DFT results

We ran PET-OMAD-S (machine-learned potential) on α-Sc and found that its elastic stiffness constant C44 is 25.98 GPa, its maximum zone-centre phonon frequency ω_max of the modelled cell is 198.3 cm-1, its Voigt-Reuss-Hill Poisson ratio ν_VRH is 0.278, its polycrystalline longitudinal elastic wave velocity v_l is 5.096 km s⁻¹, its speed of sound (shear waves, polycrystal) is 2.826 km s⁻¹ and its elastic-constant Debye temperature T_D is 326.6 K. Experiment gives it a C44 of 27.7 GPa (α, hcp, 300 K), a Poisson's ratio of 0.279 (α), a longitudinal speed of sound of 5.57 km/s (polycrystal, transducer transit time), a transverse speed of sound of 3.07 km/s and a Debye temperature of 359 K (hex, low-temperature value). When KNaCdTe2 (I-4m2) is calculated with PET-OMAD-S (machine-learned potential), the elastic stiffness constant C44 is 0.76 GPa and the Voigt-Reuss-Hill Poisson ratio ν_VRH is 0.381. We ran MACE-MPA-0 (machine-learned potential) on Au5Sn2 (P4/mmm, tetragonal) and found that its elastic stiffness constant C44 is 3.46 GPa, its Voigt-Reuss-Hill Poisson ratio ν_VRH is 0.479, its polycrystalline longitudinal elastic wave velocity v_l is 2.494 km s⁻¹, its speed of sound (shear waves, polycrystal) is 0.502 km s⁻¹ and its elastic-constant Debye temperature T_D is 61.79 K. When Rb2SrIn (P4/mmm, tetragonal) is calculated with HSE06, the elastic stiffness constant C44 is 3.86 GPa, the Voigt-Reuss-Hill Poisson ratio ν_VRH is 0.331, the polycrystalline longitudinal elastic wave velocity v_l is 1.889 km s⁻¹, the speed of sound (shear waves, polycrystal) is 0.950 km s⁻¹ and the elastic-constant Debye temperature T_D is 82.12 K. We ran PET-OMat-S (machine-learned potential) on Rh2NiGe (P4/mmm) and found that its elastic stiffness constant C44 is 102.4 GPa, its Voigt-Reuss-Hill Poisson ratio ν_VRH is 0.339, its polycrystalline longitudinal elastic wave velocity v_l is 5.398 km s⁻¹, its speed of sound (shear waves, polycrystal) is 2.664 km s⁻¹ and its elastic-constant Debye temperature T_D is 375.7 K. When SnSi2 (I-4m2) is calculated with PET-OMAD-S (machine-learned potential), the elastic stiffness constant C44 is 42.13 GPa, the Voigt-Reuss-Hill Poisson ratio ν_VRH is 0.283, the empirical-model Hv is 5.083 GPa, the polycrystalline longitudinal elastic wave velocity v_l is 5.290 km s⁻¹, the speed of sound (shear waves, polycrystal) is 2.911 km s⁻¹ and the elastic-constant Debye temperature T_D is 333.2 K. When BaZnPH (P3m1, trigonal) is calculated with MACE-MPA-0+D3(BJ) (machine-learned potential), the elastic stiffness constant C44 is 45.32 GPa, the Voigt-Reuss-Hill Poisson ratio ν_VRH is 0.242, the polycrystalline longitudinal elastic wave velocity v_l is 4.557 km s⁻¹, the speed of sound (shear waves, polycrystal) is 2.659 km s⁻¹ and the elastic-constant Debye temperature T_D is 328.5 K. When RhSc3S6 (R-3) is calculated with PET-OMat-S (machine-learned potential), the elastic stiffness constant C44 is 55.97 GPa, the maximum zone-centre phonon frequency ω_max of the modelled cell is 348.3 cm-1, the Voigt-Reuss-Hill Poisson ratio ν_VRH is 0.228, the polycrystalline longitudinal elastic wave velocity v_l is 6.014 km s⁻¹, the speed of sound (shear waves, polycrystal) is 3.571 km s⁻¹ and the elastic-constant Debye temperature T_D is 434.0 K. When Li3ScAs2 (P-3m1) is calculated with PET-MAD-S 1.6 (machine-learned potential), the elastic stiffness constant C44 is 49.53 GPa, the Voigt-Reuss-Hill Poisson ratio ν_VRH is 0.183, the polycrystalline longitudinal elastic wave velocity v_l is 5.684 km s⁻¹, the speed of sound (shear waves, polycrystal) is 3.540 km s⁻¹ and the elastic-constant Debye temperature T_D is 461.6 K. We ran PET-OMat-S (machine-learned potential) on MgLu2Al7 (P-4m2, tetragonal) and found that its elastic stiffness constant C44 is 17.40 GPa and its Voigt-Reuss-Hill Poisson ratio ν_VRH is 0.371. When Cd2Zn2SSe3 (P3m1) is calculated with PET-OMAD-S (machine-learned potential), the elastic stiffness constant C44 is 16.70 GPa, the Voigt-Reuss-Hill Poisson ratio ν_VRH is 0.344, the polycrystalline longitudinal elastic wave velocity v_l is 3.979 km s⁻¹, the speed of sound (shear waves, polycrystal) is 1.938 km s⁻¹ and the elastic-constant Debye temperature T_D is 223.7 K. We ran PET-OMat-S (machine-learned potential) on TaNbWMo (P4mm, tetragonal) and found that its elastic stiffness constant C44 is 45.78 GPa, its Voigt-Reuss-Hill Poisson ratio ν_VRH is 0.378, its polycrystalline longitudinal elastic wave velocity v_l is 4.744 km s⁻¹, its speed of sound (shear waves, polycrystal) is 2.101 km s⁻¹ and its elastic-constant Debye temperature T_D is 274.6 K. We ran PBEsol on Rb2CdZnBi2 (P-6m2, hexagonal) and found that its elastic stiffness constant C44 is 8.97 GPa, its Voigt-Reuss-Hill Poisson ratio ν_VRH is 0.240, its polycrystalline longitudinal elastic wave velocity v_l is 2.623 km s⁻¹, its speed of sound (shear waves, polycrystal) is 1.533 km s⁻¹ and its elastic-constant Debye temperature T_D is 151.5 K. We ran PET-OMat-S (machine-learned potential) on In8PAs6Sb (R3m) and found that its elastic stiffness constant C44 is 21.57 GPa, its Voigt-Reuss-Hill Poisson ratio ν_VRH is 0.279, its empirical-model Hv is 3.687 GPa, its polycrystalline longitudinal elastic wave velocity v_l is 3.898 km s⁻¹, its speed of sound (shear waves, polycrystal) is 2.157 km s⁻¹ and its elastic-constant Debye temperature T_D is 230.1 K. We ran r²SCAN on FeCuN (P4/nmm, tetragonal) (remark: doubtful) and found that its elastic stiffness constant C44 is 46.97 GPa, its Voigt-Reuss-Hill Poisson ratio ν_VRH is 0.322, its polycrystalline longitudinal elastic wave velocity v_l is 5.904 km s⁻¹, its speed of sound (shear waves, polycrystal) is 3.024 km s⁻¹ and its elastic-constant Debye temperature T_D is 462.9 K. We ran Stillinger-Weber (force field) on Cd7S4Te3 (R3m, rhombohedral) and found that its elastic stiffness constant C44 is 26.22 GPa, its Voigt-Reuss-Hill Poisson ratio ν_VRH is 0.270, its polycrystalline longitudinal elastic wave velocity v_l is 3.990 km s⁻¹, its speed of sound (shear waves, polycrystal) is 2.239 km s⁻¹ and its elastic-constant Debye temperature T_D is 243.0 K. When Zr6PtSi2 (P-62m) is calculated with PET-MAD-S 1.6 (machine-learned potential), the elastic stiffness constant C44 is 66.18 GPa, the Voigt-Reuss-Hill Poisson ratio ν_VRH is 0.317, the polycrystalline longitudinal elastic wave velocity v_l is 4.925 km s⁻¹, the speed of sound (shear waves, polycrystal) is 2.548 km s⁻¹ and the elastic-constant Debye temperature T_D is 311.9 K. When GaAl5N3As3 (P3m1, trigonal) is calculated with PET-OMAD-S (machine-learned potential), the elastic stiffness constant C44 is 33.09 GPa, the Voigt-Reuss-Hill Poisson ratio ν_VRH is 0.356, the empirical-model Hv is 4.741 GPa, the polycrystalline longitudinal elastic wave velocity v_l is 5.862 km s⁻¹, the speed of sound (shear waves, polycrystal) is 2.773 km s⁻¹ and the elastic-constant Debye temperature T_D is 368.9 K. We ran PET-OMat-S (machine-learned potential) on BaZnS2 (R-3m, rhombohedral) and found that its elastic stiffness constant C44 is 2.09 GPa and its Voigt-Reuss-Hill Poisson ratio ν_VRH is 0.407. We ran PET-MAD-S 1.6 (machine-learned potential) on Sr2Au (I4/mcm, tetragonal) and found that its elastic stiffness constant C44 is 5.82 GPa, its Voigt-Reuss-Hill Poisson ratio ν_VRH is 0.325, its polycrystalline longitudinal elastic wave velocity v_l is 2.622 km s⁻¹, its speed of sound (shear waves, polycrystal) is 1.335 km s⁻¹ and its elastic-constant Debye temperature T_D is 135.0 K. When Sc2HfCu (P4/mmm, tetragonal) is calculated with MACE-MPA-0 (machine-learned potential), the elastic stiffness constant C44 is 52.09 GPa, the Voigt-Reuss-Hill Poisson ratio ν_VRH is 0.264, the polycrystalline longitudinal elastic wave velocity v_l is 4.378 km s⁻¹, the speed of sound (shear waves, polycrystal) is 2.481 km s⁻¹ and the elastic-constant Debye temperature T_D is 302.8 K. We ran SevenNet-l3i5+D3(BJ) (machine-learned potential) on Ba2Al2Se5 (P-3m1) and found that its elastic stiffness constant C44 is 28.89 GPa and its Voigt-Reuss-Hill Poisson ratio ν_VRH is 0.406. When Cs2AgBr (P4/mmm, tetragonal) is calculated with SevenNet-l3i5 (machine-learned potential), the elastic stiffness constant C44 is 4.41 GPa, the Voigt-Reuss-Hill Poisson ratio ν_VRH is 0.290, the polycrystalline longitudinal elastic wave velocity v_l is 2.214 km s⁻¹, the speed of sound (shear waves, polycrystal) is 1.204 km s⁻¹ and the elastic-constant Debye temperature T_D is 113.3 K. When Ga2AlP2Sb (P3m1) is calculated with PBEsol, the elastic stiffness constant C44 is 35.05 GPa, the Voigt-Reuss-Hill Poisson ratio ν_VRH is 0.268, the empirical-model Hv is 5.847 GPa, the polycrystalline longitudinal elastic wave velocity v_l is 5.366 km s⁻¹, the speed of sound (shear waves, polycrystal) is 3.022 km s⁻¹ and the elastic-constant Debye temperature T_D is 352.7 K. When BaV2As2O11 (R-3m) is calculated with MACE-MPA-0 (machine-learned potential), the elastic stiffness constant C44 is 31.03 GPa, the Voigt-Reuss-Hill Poisson ratio ν_VRH is 0.288, the polycrystalline longitudinal elastic wave velocity v_l is 5.369 km s⁻¹, the speed of sound (shear waves, polycrystal) is 2.929 km s⁻¹ and the elastic-constant Debye temperature T_D is 393.4 K. When W3VC2Si2 (P3m1) is calculated with PET-OMat-S (machine-learned potential), the elastic stiffness constant C44 is 151.6 GPa, the Voigt-Reuss-Hill Poisson ratio ν_VRH is 0.300, the polycrystalline longitudinal elastic wave velocity v_l is 5.726 km s⁻¹, the speed of sound (shear waves, polycrystal) is 3.058 km s⁻¹ and the elastic-constant Debye temperature T_D is 437.4 K. We ran PET-OMAD-S (machine-learned potential) on Ti3V3C4Si2 (P3m1, trigonal) and found that its elastic stiffness constant C44 is 181.2 GPa, its Voigt-Reuss-Hill Poisson ratio ν_VRH is 0.221, its polycrystalline longitudinal elastic wave velocity v_l is 8.722 km s⁻¹, its speed of sound (shear waves, polycrystal) is 5.222 km s⁻¹ and its elastic-constant Debye temperature T_D is 773.9 K. When HfZrMoN3 (P63mc, hexagonal) is calculated with PET-OMat-S (machine-learned potential), the elastic stiffness constant C44 is 109.8 GPa, the Voigt-Reuss-Hill Poisson ratio ν_VRH is 0.306, the polycrystalline longitudinal elastic wave velocity v_l is 6.412 km s⁻¹, the speed of sound (shear waves, polycrystal) is 3.388 km s⁻¹ and the elastic-constant Debye temperature T_D is 503.9 K. We ran HSE06 on La2O (P63mc, hexagonal) and found that its elastic stiffness constant C44 is 6.08 GPa, its Voigt-Reuss-Hill Poisson ratio ν_VRH is 0.365, its polycrystalline longitudinal elastic wave velocity v_l is 3.418 km s⁻¹, its speed of sound (shear waves, polycrystal) is 1.578 km s⁻¹ and its elastic-constant Debye temperature T_D is 178.8 K. We ran PET-OMat-S (machine-learned potential) on TiNbMoSi (P4mm, tetragonal) and found that its elastic stiffness constant C44 is 63.22 GPa, its Voigt-Reuss-Hill Poisson ratio ν_VRH is 0.331, its polycrystalline longitudinal elastic wave velocity v_l is 6.091 km s⁻¹, its speed of sound (shear waves, polycrystal) is 3.061 km s⁻¹ and its elastic-constant Debye temperature T_D is 407.0 K. We ran PBEsol on AgCuHgSnSe4 (I-4, tetragonal) and found that its elastic stiffness constant C44 is 24.60 GPa, its Voigt-Reuss-Hill Poisson ratio ν_VRH is 0.368, its polycrystalline longitudinal elastic wave velocity v_l is 3.513 km s⁻¹, its speed of sound (shear waves, polycrystal) is 1.607 km s⁻¹ and its elastic-constant Debye temperature T_D is 182.8 K. When Hf3ZrN4 (P4/mmm) is calculated with MACE-MPA-0 (machine-learned potential), the elastic stiffness constant C44 is 103.5 GPa, the Voigt-Reuss-Hill Poisson ratio ν_VRH is 0.299, the polycrystalline longitudinal elastic wave velocity v_l is 6.070 km s⁻¹, the speed of sound (shear waves, polycrystal) is 3.248 km s⁻¹ and the elastic-constant Debye temperature T_D is 474.4 K.